Calculated properties

## FeP in P6_3/mmc
LDA results
computed band gap: 0.00 eV

## cubic perovskite AlLaO3, -3% (110) biaxial strain
SCAN results
computed band gap: 3.72 eV
measured: unstrained AlLaO3 (amorphous): band gap 5.6 eV

## PbGeS3 in Cm
LDA results
computed band gap: 0.00 eV
measured: PbGeS3 (monoclinic, P21/c): band gap 2.4 eV

## NaLiSb2Se4 in Pmm2, +2% uniaxial strain along [001], other dimensions held
HSE06 results
computed band gap: 0.49 eV

## hexagonal ZnSe, +2% (0001) biaxial strain
HSE06@PBE results
computed band gap: 2.02 eV
measured: unstrained ZnSe (wurtzite, P63mc): band gap 2.83 eV

## NbPb2ScO6 in Pmm2
PBE results
computed band gap: 2.37 eV
measured: NbPb2ScO6 (alloy, Pm-3m): band gap 3.2 eV (optical absorption edge)

## AlGaNP in P3m1, -1% (10-10) biaxial strain
PBE results
computed band gap: 0.00 eV

## Cu2AgPt in P4/mmm
MS2 results
computed band gap: 0.00 eV

## Sc2YInO6 in Cm
PBE results
computed band gap: 3.34 eV

## heazlewoodite-type Ni3Se2, -1.5% (0001) biaxial strain
PBE results
computed band gap: 0.00 eV

## GeBiSbS4 in R3m
r2SCAN+rVV10 results
computed band gap: 0.69 eV

## SnHfS4 in P-3m1, at a pressure of 2 GPa
GW (G0W0 from LDA) results
computed band gap: 1.57 eV

## GaAl2P3 in I-4m2
TASK results
computed band gap: 2.48 eV

## FeCo2Ni4Au in Pmm2
vdW-DF2 results
computed band gap: 0.00 eV

## In2KCAs in P4mm, in the KIn2CP lattice
TPSS results
computed band gap: 0.00 eV

## ordered Mg0.25Cd0.75S in Amm2
PBE0@PBE results
computed band gap: 3.09 eV

## ordered Hf0.75Zr0.25S2 in P-3m1
rVV10 results
computed band gap: 0.86 eV

## β-AlGaO3
PBE0@PBE results
computed band gap: 5.88 eV
measured: AlGaO3 (alloy, R-3c): band gap 6.45 eV (film, XPS energy-loss onset)

## ordered MoS1.5Se0.5 in Pmn2_1, (010) biaxial strain, ε∥ = +3%, ε⊥ = 0
optB88-vdW results
computed band gap: 0.30 eV
measured: MoS1.5Se0.5 (alloy, P63/mmc): optical gap 1.79 eV (1 layer, photoluminescence)

## ordered MgBr1.5I0.5 in P-6m2
PBE results
computed band gap: 1.51 eV

## ordered FeAs0.5Sb0.5 in Amm2
PBE results
computed band gap: 0.00 eV

## ZrPtS4 in P2/m
GW (G0W0 from PBEsol) results
computed band gap: 1.20 eV

## NaNbSe2 in P63/mmc
HSE06@PBE results
computed band gap: 0.84 eV

## SnPbO2, atomically thin sheet, isotropic in-plane strain of +2%
LAK results
computed band gap: 2.49 eV

## TiZnSb2 in R3m
PBE results
remark: doubtful: the gap is so narrow that the bands may be crossed or inverted
computed band gap: 0.11 eV

## AlS, atomically thin sheet, in the AlSe lattice
LDA (VWN) results
computed band gap: 1.63 eV

## TaBiBa2O6 in R-3
PBE results
computed band gap: 2.58 eV
measured: TaBiBa2O6 (R-3): band gap 3.2 eV (film, 40 nm, optical absorption)

## NbSc2SrO6 in Pmc2_1
PBEsol results
computed band gap: 0.00 eV

## TiSiO4 in P2, uniaxial [010] strain of -3.6%, laterally clamped
PBEsol+U results
computed band gap: 3.93 eV

## Ba2PCl in R-3m, uniaxial [1-100] strain of +4.5%, laterally clamped
LDA results
computed band gap: 0.86 eV

## ordered W0.25Mo0.75S2 in P-6m2
HSE06@PBE results
remark: doubtful: the k-points may have missed a band edge, or a crossing of bands
computed band gap: 1.26 eV

## ordered Cd0.5Zn0.5Te in P-4m2
GW (G0W0 from PBE) results
computed band gap: 1.66 eV